α-cesium monoantimonide (P2$_{1}$2$_{1}$2$_{1}$) | r²SCAN | lattice constant a: 7.457 Å | lattice constant b: 7.726 Å | lattice constant c: 13.45 Å | density: 4.365 g/cm³ | mean distance to the nearest neighbour: 3.354 Å | shortest distance from Cs to another atom: 3.825 Å [experimental value: a = 7.345, b = 7.575, c = 13.273 Å (diffraction, on the paper's own axes), density 4.58 g/cm³ (X-ray)]